Simulation summary

As measured, ZnS (R3m) has a volume of 19.85 Å³/atom (15-layer polytype, diffraction). PBE+D3(BJ) predicts that 15R-zinc sulfide has a volume per atom of 19.6 Å^3/atom. DFT-PBE gives SnC (R3m) (+0.75% biaxial strain in the (0001) plane) a volume per atom of 16.6 Å^3/atom.